- tungstic oxide (WO3) (space group #113): r²SCAN + spin-orbit coupling undoped carriers of each sign (900 K) 1.6e+16 per cm³
- MgCd2ZnSe4 (space group I-4), holes: r²SCAN + spin-orbit coupling Seebeck coefficient at 900 K (doping 1e+18 per cm³) 702 μV/K, Seebeck coefficient at 900 K (doping 1e+19 per cm³) 504 μV/K, Seebeck coefficient at 900 K (doping 1e+20 per cm³) 310 μV/K, Seebeck coefficient at 900 K (doping 1e+21 per cm³) 145 μV/K
- CsBa2SnS4Cl (space group #140), 600 K: r²SCAN+rVV10 lattice thermal conductivity (a) 0.56 W/(m K), lattice thermal conductivity (b) 0.56 W/(m K), lattice thermal conductivity (c) 0.83 W/(m K)
- LaHfSbO6 (space group #149), 300 K: r²SCAN median free path (heat carriers) 29 nm, median speed (heat carriers) 2.6 km/s, median lifetime (heat carriers) 11 ps
- InPSe2S2 (space group #1): r²SCAN+rVV10 formation energy -0.4 eV per atom
- IrSiTe (space group P21/c): HSE06 + spin-orbit coupling undoped carriers of each sign (900 K) 2.6e+16 per cm³
- triclinic Ca2P2O7·2H2O: r²SCAN (remark: without LO-TO splitting) highest zone-center phonon frequency 3494 cm⁻¹
- La6ZnGe2S14 (space group #143): r²SCAN (remark: signs depend on the cell's orientation) piezoelectric strain coefficient (d11) 1.7 pC/N, piezoelectric strain coefficient (d14) 0.5 pC/N, piezoelectric strain coefficient (d15) 3.5 pC/N, piezoelectric strain coefficient (d22) 1.6 pC/N, piezoelectric strain coefficient (d31) 7.6 pC/N, piezoelectric strain coefficient (d33) -17.4 pC/N
- MnZrTe3 (space group P21/m), at 600 K: r²SCAN+rVV10 cubic forces at classical thermal displacements percent of harmonic 25, four phonon percent of heat carrying phonons scattering 12, tunnelling percent of conductivity 21
- MgBeSn2P4 (space group #82): r²SCAN highest polar longitudinal frequency 532 cm-1
- SnGe7Te8 (space group #160): r²SCAN+rVV10 highest mode slope 1.1 cm-1/GPa, highest mode Gruneisen parameter 0.21, least Gruneisen parameter of modes from 50 cm-1 -1.7, bulk modulus 34 GPa
- LaBi3S6 (space group P21/m), at 600 K: r²SCAN+rVV10 frequency below which heat is carried (50%) 32 cm-1, frequency below which heat is carried (90%) 109 cm-1
- BaAu2GeSeS3 (space group P1): HSE06 + spin-orbit coupling undoped conductivity over relaxation time (900 K) 0.00055 ×10¹⁸ per Ω m s
- rock-salt yttrium monoarsenide: HSE06 + spin-orbit coupling undoped conductivity over relaxation time (300 K) 53 ×10¹⁸ per Ω m s, undoped conductivity over relaxation time (600 K) 55 ×10¹⁸ per Ω m s, undoped conductivity over relaxation time (900 K) 58 ×10¹⁸ per Ω m s
- InSnTe (space group #166), conduction-band electrons: r²SCAN + spin-orbit coupling (remark: The undoped crystal's own electrons and holes change the coefficient by 10 μV/K or more up to 10¹⁸ per cm³ at 300 K, up to 10¹⁸ at 600 K and up to 10¹⁹ at 900 K, and the second set's often at heavier doping and lower temperature too. Those values hang on the gap, and on giving electrons and holes the same relaxation time. r2SCAN usually makes a gap too narrow. HSE06 gives these bands a gap of 0.20 eV) Seebeck coefficient at 900 K (doping 1e+18 per cm³) -84 μV/K, Seebeck coefficient at 900 K (doping 1e+19 per cm³) -160 μV/K, Seebeck coefficient at 900 K (doping 1e+20 per cm³) -181 μV/K
- Sn3Se4 (space group #166): r²SCAN+rVV10 mean on site force constant (Sn) 82 N/m, mean on site force constant (Se) 71 N/m
- C4H10CaN2O10 (space group #15), hole carriers: HSE06 + spin-orbit coupling (remark: The holes are so heavy that they may hop rather than move in bands, which the calculation assumes) Seebeck coefficient at 600 K (doping 1e+18 per cm³) 762 μV/K, Seebeck coefficient at 600 K (doping 1e+19 per cm³) 564 μV/K, Seebeck coefficient at 600 K (doping 1e+20 per cm³) 364 μV/K, Seebeck coefficient at 600 K (doping 1e+21 per cm³) 158 μV/K
- GaSnON (space group #29), 300 K: r²SCAN+rVV10 frequency below which heat is carried (50%) 43 cm-1, frequency below which heat is carried (90%) 115 cm-1
- Ba3Bi2O8 (space group #166): r²SCAN formation energy -1.9 eV per atom
- MnGeO (space group #44), 300 K: r²SCAN frequency below which heat is carried (50%) 62 cm-1, frequency below which heat is carried (90%) 217 cm-1
- 4H-tin(IV) sulfide (space group #186): HSE electronic permittivity 6.40, refractive index 2.53, birefringence 0.497, reflectance below the gap 0.188, electronic polarisability 10.6 Å³ per formula unit [observed: SnS2 (CdI2 type, P-3m1): size of the birefringence = 0.69 (single crystal, at 690 nm); SnS2 (P-3m1): electronic permittivity = 7.6 (in the basal plane), refractive index = 2.85 (at 589 nm, middle principal value)]
- GdO2 (space group #12): r²SCAN vibrational free energy (50 K) 58 meV/atom, vibrational free energy (100 K) 56 meV/atom, vibrational free energy (200 K) 46 meV/atom, vibrational free energy (298 K) 27 meV/atom, vibrational free energy (600 K) -68 meV/atom, vibrational free energy (1000 K) -251 meV/atom
- Cs2Au2SnS4 (space group #70): r²SCAN+rVV10 (remark: without LO-TO splitting) highest zone-center phonon frequency 348 cm⁻¹
- olivine manganese(II) orthogermanate: r²SCAN+U and HSE06 strongest infrared line 681 cm-1, strongest infrared line's intensity 498 km/mol, total infrared intensity 3872 km/mol, highest polar longitudinal frequency 818 cm-1